Simulation summary

1. (0 0 1) Co3Al4 surface (space group C2/m), 13.5 Å slab: PW91 calculated band gap 0.00 eV
2. BiSbTe3 (space group R3m): DFT (r2SCAN) calculated band gap 0.24 eV
3. Pb2ZrSnO6 (space group Pmm2): DFT (PBE) calculated band gap 2.18 eV
4. HfZr3C2N2 (space group Cmmm): optB88-vdW calculated band gap 0.00 eV
5. NaSbSeTe (space group Pmn21), atomically thin sheet, 2L: hybrid DFT (HSE06) (remark: doubtful: the gap is so narrow that the bands may be crossed or inverted) calculated band gap 0.12 eV
6. (0 0 1) MgCuAl2 surface (space group Cmcm), 14.2 Å slab: DFT (PBE) calculated band gap 0.00 eV
7. CsRbClI (space group Cmm2): DFT (PBEsol) calculated band gap 3.58 eV
8. CuPt-ordered InAlP2 (space group R3m), (11-20) surface, 8.1 Å film: hybrid DFT (HSE06) calculated band gap 2.18 eV [experiment: Al0.5In0.5P (alloy, F-43m): smallest direct gap 2.61 eV (film, 6e+17 carriers per cm³, p-type cladding layer in laser structure, photoreflectance)]
9. stishovite (SiO2), (1 1 0) facet, 6.0 Å slab: DFT (PBE) calculated band gap 3.98 eV [experiment: bulk SiO2 (P42/mnm): optical gap 8.75 eV (single crystal, 290 K, optical absorption threshold)]
10. NiIrSi2 (space group Pmn21), (100) surface, 5.2 Å film: vdW-DF-cx calculated band gap 0.00 eV
11. WMoO4 (space group Cm), sheet, 3 layers: hybrid DFT (HSE06) calculated band gap 1.52 eV
12. (1 0 0) tetragonal LaOCl surface, 12.4 Å slab: DFT (r2SCAN) calculated band gap 4.57 eV
13. (0 1 0) InAlGa2P4 surface (space group Cm), 7.9 Å slab: DFT (PBE) calculated band gap 1.74 eV
14. PtGe4 (space group P4/nbm): AM05 calculated band gap 0.00 eV
15. Bi2Sb4Te5Se4, atomically thin sheet: rSCAN calculated band gap 0.76 eV
16. GeCr2SiSe6 (space group R3): rVV10 calculated band gap 0.71 eV
17. IrCuAl2, (110) film, about 8 Å thick: WC calculated band gap 0.00 eV
18. (11-20) GeS surface (space group R3m), 3.8 Å slab: DFT (PBEsol) calculated band gap 1.01 eV [experiment: bulk GeS (Pnma): band gap 1.6 eV]
19. Sc2AlInN4 (space group Pmm2): HSEsol calculated band gap 2.35 eV
20. FeCo3PtNi3 (space group P-4m2): DFT (PBEsol) calculated band gap 0.00 eV
21. (11-20) InGaMgO4 surface (space group R3m), 8.4 Å slab: PBE0 calculated band gap 4.09 eV
22. Sn2Ge6S3Se5 (space group Pm), atomically thin sheet, 2L: rev-vdW-DF2 calculated band gap 0.94 eV
23. tetragonal SrHfO3 (space group I4/mcm): HSE06@PBE calculated band gap 5.85 eV [experiment: SrHfO3 (cubic perovskite, Pm-3m): band gap 6.1 eV]
24. (1 1 0) L21 Co2FeAl surface, 8.0 Å slab: DFT (PBEsol) calculated band gap 0.00 eV
25. Pb3SSe2 (space group P-3m1): DFT (PBEsol) calculated band gap 0.43 eV
26. YIn2AlN4 (space group Cm): DFT (PBE) calculated band gap 1.44 eV
27. In2Si2O7 (space group C2/m): HSE06@PBE calculated band gap 4.44 eV
28. zinc-blende ZnSe (space group F-43m), (110) surface, 18.3 Å film: DFT (PBE) calculated band gap 1.49 eV [experiment: bulk ZnSe (F-43m): band gap 2.58 eV (298 K)]
29. SiGeC4N8 (space group P-43m): WC calculated band gap 4.38 eV
30. (1 1 1) Cs2SnCl6 surface (space group Fm-3m), 17.3 Å slab: DFT-LDA calculated band gap 2.48 eV [experiment: bulk Cs2SnCl6 (cubic vacancy-ordered perovskite, Fm-3m): optical gap 4.4 eV (powder, optical absorption)]
31. ordered Ga0.5Al0.5N (space group P4/mmm): PBE0@PBE calculated band gap 3.09 eV
32. CdHgZn2S4 (space group Cm): DFT (PBE) calculated band gap 1.14 eV